Calculated properties

At the r2SCAN+U level, NiVO3 (P-1) shows a formation energy per atom of -1.98 eV atom⁻¹.
Experimentally, TbFeO3 (Pnma) has a formation enthalpy of -1372 kJ/mol (298.15 K, solid-state electrochemical cells and DSC). According to r2SCAN+U, orthorhombic perovskite TbFeO3 has a formation energy per atom of -2.89 eV atom⁻¹.
According to r²SCAN, tetragonal LaThH4 (P4/mmm) has a formation energy per atom of -0.67 eV atom⁻¹.
At the r2SCANh level, tetragonal TiRhSb (P4/nmm) shows a formation energy per atom of -0.76 eV atom⁻¹.
According to r²SCAN, hexagonal Ni3InSn2 (P6/mmm) has a formation energy per atom of -0.24 eV atom⁻¹.
At the r²SCAN level, LiBeSb (P63mc) shows a formation energy per atom of -0.33 eV atom⁻¹.
According to r²SCAN, NiFeS4 (P21/c) has a formation energy per atom of -0.46 eV atom⁻¹.
At the HSE06 level, pyrochlore Lu2V2O7 shows a formation energy per atom of -3.12 eV atom⁻¹.
At the r2SCAN+U level, tetragonal BiFeO3 (P4mm) shows a formation energy per atom of -1.52 eV atom⁻¹.
At the r²SCAN level, cubic FeZn6 (Fm-3m) shows a formation energy per atom of 0.01 eV atom⁻¹.
According to r²SCAN, monoclinic Mg4CdO5 (C2/m) has a formation energy per atom of -2.57 eV atom⁻¹.
At the r²SCAN level, orthorhombic MgP2 (Pna21) shows a formation energy per atom of -0.48 eV atom⁻¹.
At the r²SCAN level, L21 Co2ZnGe shows a formation energy per atom of -0.03 eV atom⁻¹.
According to r²SCAN, orthorhombic OsGa2 (Fddd) has a formation energy per atom of -0.20 eV atom⁻¹.
At the HSEsol level, Na2AuBi2 (C2/m) shows a formation energy per atom of -0.28 eV atom⁻¹.
At the r2SCAN+rVV10 level, tetragonal MgMnTe2 (P-4m2) shows a formation energy per atom of -0.78 eV atom⁻¹.